DFT results

We ran MACE-MPA-0 (machine-learned potential) on CeNiCd [P-62m] and found that its G_Hill is 24.83 GPa, its E_VRH is 66.69 GPa, its second-order elastic constant C11 is 95.03 GPa, its second-order elastic constant C12 is 53.93 GPa, its second-order elastic constant C13 is 61.79 GPa and its second-order elastic constant C33 is 91.62 GPa. We ran Stillinger-Weber (force field) on Hg₂Cd₅S₇ [I4̄m2, tetragonal] and found that its G_Hill is 35.97 GPa, its E_VRH is 90.67 GPa, its second-order elastic constant C11 is 114.1 GPa, its second-order elastic constant C12 is 30.94 GPa, its second-order elastic constant C13 is 43.63 GPa and its second-order elastic constant C33 is 103.3 GPa. We ran MACE-MPA-0 (machine-learned potential) on Mn2CoNi4 [Imm2] and found that its G_Hill is 79.73 GPa, its E_VRH is 201.0 GPa, its Poisson's ratio (Hill) is 0.260, its longitudinal sound speed in the polycrystalline material is 5.423 km s⁻¹, its S-wave velocity of the polycrystalline material is 3.087 km s⁻¹ and its Θ_D (elastic) is 453.3 K. We ran GGA-PBEsol on Ga₄P₃Bi [I4̄2m, tetragonal] and found that its G_Hill is 42.77 GPa, its E_VRH is 106.5 GPa, its second-order elastic constant C11 is 110.4 GPa, its second-order elastic constant C12 is 49.09 GPa and its second-order elastic constant C13 is 50.07 GPa. When Y₅SbBi₄ [I4/m, tetragonal] is calculated with MACE-MPA-0 (machine-learned potential), the G_Hill is 31.07 GPa, the E_VRH is 77.88 GPa, the second-order elastic constant C11 is 112.3 GPa, the second-order elastic constant C12 is 28.73 GPa, the second-order elastic constant C13 is 17.04 GPa and the second-order elastic constant C33 is 123.9 GPa. We ran MACE-MPA-0 (machine-learned potential) on Mn₂CrGeS₆ [R3, rhombohedral] and found that its G_Hill is 33.44 GPa, its E_VRH is 84.78 GPa, its second-order elastic constant C11 is 110.9 GPa, its second-order elastic constant C12 is 43.17 GPa, its second-order elastic constant C13 is 38.99 GPa and its second-order elastic constant C33 is 87.60 GPa. We ran MACE-MPA-0 (machine-learned potential) on Y3La3Ta2O14 [C2] and found that its G_Hill is 70.68 GPa, its E_VRH is 178.3 GPa, its Poisson's ratio (Hill) is 0.261, its longitudinal sound speed in the polycrystalline material is 5.773 km s⁻¹, its S-wave velocity of the polycrystalline material is 3.281 km s⁻¹ and its Θ_D (elastic) is 444.4 K. When Ag₂FeCuP₂O₈ [P4̄, tetragonal] is calculated with PET-OMat-S (machine-learned potential) (remark: doubtful: it relaxed to a cell whose proportions differ from the given one's by over 8%), the G_Hill is 15.47 GPa, the E_VRH is 42.30 GPa, the second-order elastic constant C11 is 121.7 GPa, the second-order elastic constant C12 is 78.49 GPa, the second-order elastic constant C13 is 53.56 GPa and the second-order elastic constant C33 is 39.70 GPa. When Ge₄STe₃ [R3m, rhombohedral] is calculated with MACE-MPA-0 (machine-learned potential), the G_Hill is 15.57 GPa, the E_VRH is 40.29 GPa, the second-order elastic constant C11 is 66.68 GPa, the second-order elastic constant C12 is 20.55 GPa, the second-order elastic constant C13 is 25.75 GPa and the second-order elastic constant C33 is 32.78 GPa. We ran MACE-MPA-0 (machine-learned potential) on Ca3Zn2CdS3Se3 [Cm] and found that its G_Hill is 12.51 GPa, its E_VRH is 33.79 GPa, its Poisson's ratio (Hill) is 0.351, its longitudinal sound speed in the polycrystalline material is 3.913 km s⁻¹, its S-wave velocity of the polycrystalline material is 1.875 km s⁻¹ and its Θ_D (elastic) is 209.0 K. When Pb₃Sn₂ZnS₆ [C2/m, monoclinic] is calculated with PET-OMAD-S (machine-learned potential), the G_Hill is 22.56 GPa, the E_VRH is 58.46 GPa, the Poisson's ratio (Hill) is 0.295, the longitudinal sound speed in the polycrystalline material is 3.434 km s⁻¹, the S-wave velocity of the polycrystalline material is 1.850 km s⁻¹ and the Θ_D (elastic) is 214.8 K. When LaPt₄AuGa₂ [R3̄m, rhombohedral] is calculated with PET-OMat-S (machine-learned potential), the G_Hill is 29.22 GPa, the E_VRH is 81.05 GPa, the second-order elastic constant C11 is 184.9 GPa, the second-order elastic constant C12 is 124.1 GPa, the second-order elastic constant C13 is 85.31 GPa and the second-order elastic constant C33 is 142.2 GPa. When CoPt₂Pd₃ [R32, rhombohedral] is calculated with SevenNet-0 (machine-learned potential), the G_Hill is 48.89 GPa, the E_VRH is 134.7 GPa, the second-order elastic constant C11 is 251.5 GPa, the second-order elastic constant C12 is 169.5 GPa, the second-order elastic constant C13 is 127.9 GPa and the second-order elastic constant C33 is 301.1 GPa. We ran MACE-MPA-0 (machine-learned potential) on Sn₅Ge₂C₃ [R3m, rhombohedral] and found that its G_Hill is 11.75 GPa, its E_VRH is 33.12 GPa, its second-order elastic constant C11 is 92.85 GPa, its second-order elastic constant C12 is 61.25 GPa, its second-order elastic constant C13 is 40.14 GPa and its second-order elastic constant C33 is 85.37 GPa. When Rb2SiAsP [Ima2] is calculated with PET-OMAD-S (machine-learned potential), the G_Hill is 11.19 GPa, the E_VRH is 28.44 GPa, the Poisson's ratio (Hill) is 0.271, the longitudinal sound speed in the polycrystalline material is 3.269 km s⁻¹, the S-wave velocity of the polycrystalline material is 1.832 km s⁻¹ and the Θ_D (elastic) is 194.5 K. We ran SevenNet-0 (machine-learned potential) on Mn₂FeCoN₄ [I4̄, tetragonal] and found that its G_Hill is 24.07 GPa, its E_VRH is 69.90 GPa, its second-order elastic constant C11 is 277.4 GPa, its second-order elastic constant C12 is 228.0 GPa, its second-order elastic constant C13 is 226.3 GPa and its second-order elastic constant C33 is 275.0 GPa. When Li₃AcAs₂ [P3̄m1, trigonal] is calculated with SevenNet-l3i5 (machine-learned potential), the G_Hill is 20.56 GPa, the E_VRH is 53.32 GPa, the second-order elastic constant C11 is 80.89 GPa, the second-order elastic constant C12 is 20.52 GPa, the second-order elastic constant C13 is 26.84 GPa and the second-order elastic constant C33 is 83.04 GPa. When Ba₃Bi₄O₉ [R32, rhombohedral] is calculated with MACE-MPA-0 (machine-learned potential), the G_Hill is 17.18 GPa, the E_VRH is 42.92 GPa, the Poisson's ratio (Hill) is 0.249, the longitudinal sound speed in the polycrystalline material is 2.757 km s⁻¹, the S-wave velocity of the polycrystalline material is 1.593 km s⁻¹ and the Θ_D (elastic) is 189.8 K. We ran MACE-MPA-0 (machine-learned potential) on ZrGaNi₆ [P4/mmm, tetragonal] and found that its G_Hill is 78.28 GPa, its E_VRH is 204.7 GPa, its second-order elastic constant C11 is 285.9 GPa, its second-order elastic constant C12 is 102.2 GPa, its second-order elastic constant C13 is 141.6 GPa and its second-order elastic constant C33 is 250.2 GPa. When Mg₂La₂Sb₂P [I4/mmm, tetragonal] is calculated with MACE-MPA-0 (machine-learned potential), the G_Hill is 32.52 GPa, the E_VRH is 80.88 GPa, the second-order elastic constant C11 is 112.7 GPa, the second-order elastic constant C12 is 34.38 GPa, the second-order elastic constant C13 is 16.59 GPa and the second-order elastic constant C33 is 113.7 GPa. When Ca2MgSi2O7 (P-421m) is measured, the C11 is 175 GPa (295 K, piezoelectric resonance) and the C13 is 66 GPa (295 K, piezoelectric resonance). When Ca2MgSi2O7 [P-421m] is calculated with r²SCAN, the G_Hill is 42.09 GPa, the E_VRH is 110.6 GPa, the second-order elastic constant C11 is 161.8 GPa, the second-order elastic constant C12 is 88.25 GPa and the second-order elastic constant C13 is 56.20 GPa. We ran PET-MAD-S 1.6 (machine-learned potential) on ZrTi₃Si₃Ge [Pm, monoclinic] and found that its G_Hill is 82.63 GPa, its E_VRH is 205.2 GPa, its Poisson's ratio (Hill) is 0.241, its longitudinal sound speed in the polycrystalline material is 6.876 km s⁻¹, its S-wave velocity of the polycrystalline material is 4.014 km s⁻¹ and its Θ_D (elastic) is 527.6 K. When Y₅Ti₃N₈ [I4/mmm, tetragonal] (C2/m order with 58% unlike pairs) is calculated with SevenNet-0 (machine-learned potential), the G_Hill is 94.93 GPa, the E_VRH is 242.2 GPa, the total energy with respect to the R3̄m-ordered phase is 33.36 meV atom⁻¹, the Poisson's ratio (Hill) is 0.276, the longitudinal sound speed in the polycrystalline material is 7.339 km s⁻¹ and the S-wave velocity of the polycrystalline material is 4.086 km s⁻¹. We ran SevenNet-l3i5 (machine-learned potential) on Rb2GeSe2O8 [R-3m] and found that its G_Hill is 18.45 GPa, its E_VRH is 47.99 GPa, its second-order elastic constant C11 is 67.64 GPa, its second-order elastic constant C12 is 29.78 GPa, its second-order elastic constant C13 is 23.03 GPa and its second-order elastic constant C33 is 73.98 GPa.